Simulation summary

1. cristobalite-type GeO2 (P4_12_12), -0.8% biaxial strain parallel to (001): DFT (PBE) theoretical Eg (direct) 3.133 eV [experimental value: unstrained GeO2 (rutile, P42/mnm): band gap 4.6 eV (single crystal, spectroscopic ellipsometry)]
2. AlBiFe2O6 (R3), +1.5% uniaxial strain along [0001], other dimensions held: DFT (PBEsol) theoretical Eg (direct) 0.512 eV
3. SnSi5C6 (P3m1), -2.4% biaxial strain parallel to (0001): GFN1-xTB (tight binding) theoretical Eg (direct) 2.362 eV
4. Li2ZrWO6 (R3), -4.5% biaxial strain parallel to (0001): HSE06@PBE theoretical Eg (direct) 4.997 eV
5. CsCl-type CsBr (Pm-3m): HSE06@PBE theoretical Eg (direct) 5.359 eV [experimental value: band gap 7.3 eV (CsCl type, mostly low-temperature values)]
6. Cd3MgSe2Te2 (P3m1): HSE06@PBE theoretical Eg (direct) 1.154 eV
7. Ga2AlPAs2 (P3m1): GLLB-SC theoretical Eg (direct) 1.496 eV
8. TaNbO5 (P2_1/m): HSE06@PBE theoretical Eg (direct) 4.646 eV